Simulation summary

- Si: silicon with 1 B and 2 Zn added, and 1 Si removed, in charge state +1, structure 293b6c: DFT (r2SCAN) energy from the start -2.61 eV
- F$_{4}$Tl$_{2}$Zn (I4/mmm): the study of doping limits (r2SCAN, against HSE06's band edges) p-type doping limit above the valence-band top 1.29 eV, n-type doping limit below the conduction-band bottom 0.99 eV
- NbNiSe$_{6}$Ta (R3m): r2SCAN+rVV10 volume 21 Å³/atom
- LiVF6 (R-3), (01-12) surface: r2SCAN+rVV10 semilocal ionisation energy 10.61 eV, semilocal electron affinity 7.00 eV
- P$_{2}$Th (Pnma), (111)-oriented surface: r2SCAN+rVV10 work function 3.2 eV
- CuGa$_{3}$Lu (I4mm): BEEF-vdW net moment 0.0 μB/atom
- Tl displaced from its lattice site in InSb at −0.9% strain: PBEsol with the dimer method barrier against return 0.785 eV
- F$_{6}$Li$_{2}$Sn (P$\bar{3}$1m): r2SCAN+rVV10 holes' distance to the next band at their edge 0.20 eV, holes' least distance to the next band, among the states near their edge 0.00 eV, distance from the electrons' edge to the other spin's 0.00 eV, distance from the holes' edge to the other spin's 0.00 eV
- Mg$_{2}$Pt$_{2}$SiSn (P2$_{1}$/m): DFT (r2SCAN) volume 18 Å³/atom
- CuSb$_{3}$Zr$_{2}$ (P$\bar{4}$m2): r2SCAN+rVV10 volume 22 Å³/atom; vs experiment: volume 22.51 Å³/atom (diffraction)
- CuGeLa$_{3}$S$_{7}$ (P6$_{3}$): DFT (r2SCAN) density 4.69 g/cm³, energy above competing phases -59 meV/atom, cohesive energy 5.16 eV/atom
- NbN/HfO$_{2}$/SiO$_{2}$ heterostructure (t_HfO$_{2}$ = 1.4 nm, t_SiO$_{2}$ = 0.8 nm) containing 3 O-plane N, 4 contact-plane Hf and 4 second-plane C: DFT (PBEsol) work of separation 8.31 J/m²
- SrPd3 (Pm-3m): DFT (r2SCAN) energy of formation -0.4 eV/atom
- FeOCl (Pmmn): r2SCAN+U+rVV10 exfoliation energy 14.5 meV/Å², exfoliation energy without the dispersion term 2.4 meV/Å²
- As$_{2}$IrPt$_{2}$Y$_{5}$ (Cmcm): r2SCAN+rVV10 net moment 0.0 μB/atom
- CsIn$_{5}$Y$_{4}$ (P4/mmm): DFT (PBE) energy of formation -0.4 eV/atom
- zincblende BeSe: hybrid DFT (HSE06) calculated band gap 3.5 eV; vs experiment: band gap 4.2 eV
- In$_{4}$AsP$_{2}$Sb deformed to −1.3% strain: DFT (PBEsol) energy above the binaries 35.6 meV per atom
- surface with H$_{3}$CO–Si(NH)(O)–O–Si–H dimers at a strain of −1%: Quantum ESPRESSO (PBE, equivalent core) O 1s shift 1.08 eV, Si 2p shift of the left atom 3.51 eV
- Ba$_{2}$OTe (P4/nmm): DFT (r2SCAN) volume 32 Å³/atom; vs experiment: volume 31.49 Å³/atom (200 K, diffraction)
- AlDyO$_{3}$ (R$\bar{3}$c), ion: Cu, by: interstitial, directions: 1: r2SCAN (on a learned potential's structures, which DFT didn't relax again where its forces were small, with any size correction from that potential's own relaxations) migration barrier for interstitial Cu 1.18 eV
- La4NiN (Cmcm): DFT (r2SCAN) volume 27 Å³/atom
- Ag(100)|MgO|NiO|NiO: VASP (PBE+U) work function 3.58 eV, ordering energy 50.5 meV, work of separation 0.373 J/m²
- BPa$_{3}$Pb (Pm$\bar{3}$m), (110)-oriented surface: r2SCAN+rVV10 surface energy 1.8 J/m2
- MgAlF5 (C2/c): DFT (r2SCAN) volume 11 Å³/atom
- half-Heusler RhSbTh, (110)-oriented surface: r2SCAN+rVV10 surface energy 1.4 J/m2
- Ru/Co$_{3}$/Cu$_{2}$ (ε = +1.1%): DFT (PBEsol) strain energy of magnet and cap 2.45 J/m²
- Co3Se8 (R-3): DFT (r2SCAN) largest atomic moment 0.51 μB, magnetisation 0.06 T, size of the spin polarisation at Fermi level 100 %, lead of parallel spins over the best other order 8 meV per magnetic atom
- H$_{4}$ThY (P4/mmm), (100)-oriented surface: r2SCAN+rVV10 work function 2.6 eV
- B$_{4}$O$_{5}$S (P1): DD-r2SCANH excess of the least direct gap over the band gap by DD-r2SCANH 0.00 eV
- Ge grown at 800 °C and doped with Ga to 10^19.35 cm⁻³: VASP (PBEsol with hybrid band edges) log10 of the holes per cm³ 19.35
- Cs2Cd2O3 (P21/m), (011) surface: r2SCAN+rVV10 surface energy 0.5 J/m2